Computed values

Within GGA-PBEsol, RbSrCl2Br (space group P4/mbm) is found to have a volume of 34.4 Å³/atom.

Within GGA-PBEsol, ordered MgTe0.75Se0.25 (space group Pm-3m, no. 221) is found to have a volume of 24.5 Å³/atom.

AgBaSbSe3 (space group P21/m, no. 11) was studied in r²SCAN, where its volume equals 28.4 Å³/atom.

Within r²SCAN, Rb4Al5In (space group Imm2) is found to have a volume of 33.2 Å³/atom.

Ca6SiGeO2 (space group Fm-3m, no. 225) was studied in HSE12s, where its volume equals 20.9 Å³/atom.

Y2GeCl2 (space group R-3m, no. 166) was studied in HSE06+D3, where its volume equals 26.9 Å³/atom.

Within MACE-MPA-0 (machine-learned potential), Pd12TeSeS2 (space group Imm2) (remark: doubtful: it relaxed to a cell whose proportions differ from the given one's by over 8%) is found to have a volume of 16.8 Å³/atom.

Within r²SCAN+D3(BJ), Hf2TaSe4Te2 (space group C2/m) is found to have a volume of 26.3 Å³/atom.

Within HSE, the Y-Au-Hg compound Y2Au2Hg3 (space group C2/m, no. 12) is found to have a volume of 22.8 Å³/atom.

Co4RuFeSc2C2 (space group I4/mmm, no. 139) was studied in MACE-MPA-0 (machine-learned potential), where its volume equals 11.5 Å³/atom.

Within GGA-PBEsol, ordered Sr0.5Ca0.5O3 (space group C2, no. 5) is found to have a volume of 13.0 Å³/atom.

the zinc cadmium mercury telluride Zn2CdHgTe4 (space group I-42m, no. 121) was studied in r²SCAN, where its volume equals 31.8 Å³/atom.

PdAu2In4 (space group P-1) was studied in GGA-PBEsol, where its volume equals 21.2 Å³/atom.

Al2Ag3LiSr2Se8 (space group P2, no. 3) was studied in SevenNet-0 (machine-learned potential) (remark: doubtful: it relaxed to a cell whose proportions differ from the given one's by over 8%), where its volume equals 26.0 Å³/atom.

Within PET-MAD-S 1.6 (machine-learned potential), half-Heusler TiRhSb (space group F-43m) is found to have a volume of 18.9 Å³/atom.

Within GGA-PBEsol, the rubidium platinum telluride Rb2PtTe2 (space group Immm, no. 71) is found to have a volume of 34.1 Å³/atom.

the strontium mercury germanide Sr2HgGe (space group Fm-3m, no. 225) was studied in r²SCAN+SOC, where its volume equals 29.5 Å³/atom.

Within GGA-PBEsol, Ga2Sn4BiAs (space group I-4) is found to have a volume of 31.1 Å³/atom.

Within PET-MAD-S 1.6 (machine-learned potential), the Pd-Cu-Ga compound Pd6CuGa5 (space group P2/m, no. 10) (remark: doubtful: it relaxed to a cell whose proportions differ from the given one's by over 8%) is found to have a volume of 14.2 Å³/atom.

the Sc-Rh-Zn-In compound Sc2Rh4ZnIn (space group C2/m, no. 12) was studied in PET-OMat-S (machine-learned potential), where its volume equals 16.0 Å³/atom.

Within GGA-PBEsol, Fe (space group P6/mmm, no. 191) is found to have a volume of 10.0 Å³/atom. In experiments on Fe (Im-3m), the volume is 11.76 Å³/atom (298 K, diffraction).

Within GGA-PBEsol, the Zr-Ru-Li-Zn compound Zr6Ru2Li3Zn (space group I4mm, no. 107) is found to have a volume of 17.6 Å³/atom.

the cesium potassium actinium chloride Cs3KAc4Cl16 (space group R-3m, no. 166) was studied in GGA-PBEsol, where its volume equals 32.5 Å³/atom.

Within GGA-PBEsol, the Ta-Nb-Pt compound Ta5Nb4Pt (space group P4/mmm, no. 123) is found to have a volume of 17.3 Å³/atom.

MgZnSnO4 (space group Imma) was studied in SevenNet-0 (machine-learned potential), where its volume equals 12.2 Å³/atom.

Within r²SCAN+rVV10, ZrTiNi2Ge2 (space group R3m) is found to have a volume of 15.7 Å³/atom.

the Co-Ni-Cu-Ru compound Co4Ni4Cu5Ru (space group Pm, no. 6) was studied in r²SCAN (remark: doubtful), where its volume equals 11.2 Å³/atom.

Sn2GeC (space group C2/m, no. 12) was studied in r²SCAN, where its volume equals 21.9 Å³/atom.

Hg2Zn3SeS2Te2 (space group Cm) was studied in Stillinger-Weber (force field), where its volume equals 25.8 Å³/atom.

Within GGA-PBEsol, MgCu2SiTe2S2 (space group Pmn21) is found to have a volume of 22.3 Å³/atom.

Within PET-OMAD-S (machine-learned potential), the magnesium nickel oxide MgNiO3 (space group R-3, no. 148) is found to have a volume of 9.3 Å³/atom.

Pb3SnTe3S (space group Cm) was studied in GGA-PBEsol, where its volume equals 30.6 Å³/atom.